Calculated properties

crystal & symmetry & system & method & remark & result & measured \\
\hline
Li$_2$In$_2$SiS$_6$ & Cc & - & DFT (r2SCAN) & - & E$_{form}$ -1.04 eV per atom & - \\
Laves phase CsBi$_2$ & - & - & revPBE & - & E$_{form}$ -0.25 eV per atom & - \\
ScCu$_2$ & I4/mmm & - & AM05 & - & a-axis length 3.250 Å; unit cell dimension c 8.272 Å & - \\
Sb$_2$O$_5$ & C2/c & - & DFT (PBE) & - & E$_{form}$ -1.18 eV per atom & formation enthalpy -232 kcal/mol (298 K) \\
Nd3Ni13B2 & P6/mmm & - & B3LYP & - & cell volume per atom 13.7 Å^3/atom & volume 13.14 Å³/atom (diffraction) \\
green phase BaEr$_2$CuO$_5$ & - & - & DFT (LDA) & 4f moments left out & Cu spin moment 0.51 Bohr magnetons & - \\
K2AgIn3Se6 & C2/c & - & DFT (LDA) & - & a-axis length 11.481 Å; lattice parameter b 11.480 Å; unit cell dimension c 20.857 Å; beta 98.20 deg & - \\
CuInTe2 & I-42d & - & DFT (PBE) & - & G$_{iso}$ 19.5 GPa; orientation-averaged Young's modulus 50.7 GPa; Poisson's ratio (polycrystalline average) 0.302; single-crystal elastic constant C11 59.1 GPa; single-crystal elastic constant C12 35.1 GPa; single-crystal elastic constant C13 34.4 GPa & Young's modulus 64 GPa (chalcopyrite, ultrasound), Poisson's ratio 0.313 \\
Cd2SiO4 & Fddd & - & rev-vdW-DF2 & - & cell volume per atom 12.7 Å^3/atom & - \\
Li$_2$GeO$_3$ & Cmc2$_1$ & - & r2SCAN+D3 & - & bulk elastic modulus 80 GPa & - \\
δ-Y$_2$S$_3$ & - & - & B3LYP & - & cell volume per atom 24.7 Å^3/atom & volume 23.57 Å³/atom (293 K, diffraction) \\
K3CdB5O10 & P21/c & - & hybrid DFT (HSE06) & it relaxed far from the starting structure & a-axis length 7.687 Å; lattice parameter b 19.475 Å; unit cell dimension c 8.478 Å; beta 119.27 deg & - \\
SmNbO4 & C2/c & - & revPBE+D3 & - & high-frequency dielectric constant ε$_∞$ 4.74 & - \\
KIn(TeO3)2 & Pnma & on the r2SCAN structure & PBE0 & - & calculated min. direct gap 4.84 eV & - \\
Ba2Cu3O4Cl2 & I4/mmm & - & DFT (LDA) & - & E$_{form}$ -1.76 eV per atom & - \\
chalcopyrite LiGaTe$_2$ & - & - & SCAN & - & a-axis length 6.351 Å; unit cell dimension c 11.843 Å & a = 6.338, c = 11.701 Å (chalcopyrite, 300 K, powder XRD) \\
chalcopyrite LiInTe2 & I-42d & - & DFT (r2SCAN) & - & calculated band-gap energy 1.91 eV & band gap 1.46 eV (chalcopyrite) \\
chalcopyrite ZnSnP$_2$ & - & - & vdW-DF2 & without LO-TO splitting & highest phonon wavenumber at q = 0 (without LO–TO splitting) 311 cm^-1 & - \\
Ce3Ga3Ge2O10S3 & P-62c & - & r2SCAN0 & - & Ce spin moment 0.94 Bohr magnetons & - \\
hexagonal CdS & - & - & HSEsol & - & G$_{iso}$ 18.8 GPa; orientation-averaged Young's modulus 51.4 GPa; Poisson's ratio (polycrystalline average) 0.368; single-crystal elastic constant C11 91.7 GPa; single-crystal elastic constant C12 55.2 GPa; single-crystal elastic constant C13 47.8 GPa & shear modulus 15 GPa, Young's modulus 42 GPa, Poisson's ratio 0.38 (hexagonal, polycrystal, 293 K), C11 90.7 GPa, C12 52.1 GPa (hexagonal (6mm), single crystal), C13 47.9 GPa \\
LiCu$_3$TiS$_4$ & P$\bar{4}$3m & - & DFT (r2SCAN) & - & cohesive energy 4.28 eV per atom & - \\
Na$_2$SrGeS$_4$ & R3c & - & DFT (PBEsol) & - & calculated band-gap energy 2.60 eV & band gap 3.8 eV (powder, optical absorption edge) \\
type-II clathrate Na$_3$Si$_{17}$ & - & - & vdW-DF2 & - & E$_{form}$ 0.07 eV per atom & - \\
Re4Si7 & Cm & - & BLYP & - & E$_{form}$ -0.14 eV per atom & - \\